Calculated properties

## La5Sn2Bi [I4/mcm]
r²SCAN results
mean La Bader volume: 29.3 Å³
mean Sn Bader volume: 39.7 Å³
mean Bi Bader volume: 47.8 Å³

## Cs2Cd2Te2S [C2/m]
r2SCAN+rVV10 results
conduction-band density-of-states effective mass: 0.99 mₑ
Nc at 300 K: 2.5e+19 per cm³
energy of the next conduction band above the lowest one: 0.61 eV
hole effective mass mp*: 0.88 mₑ
valence-band density-of-states effective mass: 1.3 mₑ
VB effective density of states at 300 K: 3.7e+19 per cm³

## AgInSe2 [Pna2_1]
r2SCAN+rVV10 results
mean atomic volume: 27.6 Å³/atom
experiment: AgInSe2 (I-42d): volume 27.00 Å³/atom (diffraction)

## AgGaIBr3 [P1]
r2SCAN+rVV10 results
Ga–Br nearest-neighbor distance: 2.35 Å
Ga–I nearest-neighbor distance: 2.55 Å
Ag–Br nearest-neighbor distance: 2.69 Å

## AcSbBr6 [C2/m]
r2SCAN+rVV10 results
mean atomic volume: 36.4 Å³/atom

## MgMnPt2 [P4/mmm]
r²SCAN results
manganese 3d occupation number per atom: 5.5
centroid of the occupied Mn 3d PDOS (EF = 0): -3.01 eV
platinum 5d occupation number per atom: 9.3
centroid of the occupied Pt 5d PDOS (EF = 0): -3.41 eV

## LuPt2Si [Pnma]
r²SCAN results
mean atomic volume: 16.8 Å³/atom

## C2H10N2O8P2Zn2 [C2/c]
HSE results
theoretical E_gap: 6.32 eV

## TlCoMnCl6 [P1]
r2SCAN+U+rVV10 results
volume magnetization μ0M: 0.050 T

## CaPaMo2O8 [I-4]
r2SCAN+U results
me* in the ab plane: 7.2 mₑ
effective electron mass in the c direction: 5.1 mₑ

## Al2(AsO4)(OH)3 [C2/m]
r²SCAN results
mean Al Bader volume: 3.3 Å³
mean H Bader volume: 1.8 Å³
mean As Bader volume: 7.8 Å³
mean O Bader volume: 16.1 Å³

## CaLaRh [R-3m]
r2SCAN+rVV10 results
reflectance trough wavelength: 580 nm
reflectance at the dip: 46 %

## CoIrGaAl [P4mm]
r²SCAN results
density of states at the Fermi energy: 0.24 per eV per atom

## CrNi14Pt [P4/mmm]
r²SCAN results
mean Bader effective charge QB of Cr: 0.79 e
mean Bader effective charge QB of Ni: -0.01 e
mean Bader effective charge QB of Pt: -0.67 e

## Ca3Pt2Zn9 [Immm]
r²SCAN results
ωp: 4.53 eV
rms electron group velocity at EF: 5.90 ×10⁵ m/s
ρ·λ: 15.3 ×10⁻¹⁶ Ω m²
minimum unscreened plasma frequency: 3.87 eV
largest principal value of ωp: 5.19 eV
ρλ along the most favorable axis: 12.0 ×10⁻¹⁶ Ω m²

## FrClF4 [C2/c]
r²SCAN results
mean atomic volume: 21.5 Å³/atom

## Ti6Sn2As [P-62m]
r²SCAN results
B0: 126 GPa

## Sr10Cu5W2Mo3O30 [P-1]
r²SCAN results
mean atomic volume: 12.4 Å³/atom

## Zn2GeF8 [C2/m]
r2SCAN shifted to the HSE06 gap results
static refractive index n(0): 1.49
ε∞: 2.22
refractive index at 589 nm: 1.50
Δn(λ → ∞): 0.009
Δn at 589 nm: 0.009
Vd: 90

## NaLi3Th2Se6 [C2/m]
r2SCAN shifted to the HSE06 gap results
theoretical excess of the optical onset over the energy gap: 0.67 eV
direct absorption onset at α = 10 μm⁻¹: 3.45 eV
linear absorption coefficient (direct transitions, 589 nm): 0.00 per μm
ideal solar cell efficiency for a 0.5 μm thick absorber with direct absorption only: 5.9 %

## Ba3In2Ga2 [Immm]
r²SCAN results
Ba-5d N(EF) per eV per Ba atom: 0.18
In-5s N(EF) per eV per In atom: 0.007
In-5p N(EF) per eV per In atom: 0.20
Ga-4s N(EF) per eV per Ga atom: 0.005
Ga-4p N(EF) per eV per Ga atom: 0.16

## C20H16F2Ge [Cc]
r2SCAN+rVV10 results
theoretical E_gap: 4.32 eV

## Cs3CaCd2Br9 [P-3m1]
r2SCAN+rVV10 results
cesium 5p occupation number per atom: 6.0
cesium 5p band centre (filled states only, valence band top at zero): -6.49 eV
cadmium 4d occupation number per atom: 10
cadmium 4d band centre (filled states only, valence band top at zero): -7.15 eV
bromine 4p occupation number per atom: 5.7
bromine 4p band centre (filled states only, valence band top at zero): -1.11 eV

## Sc6SiSe5 [C2/m]
r²SCAN results
mean Bader effective charge QB of Sc: 1.59 e
mean Bader effective charge QB of Si: -2.15 e
mean Bader effective charge QB of Se: -1.48 e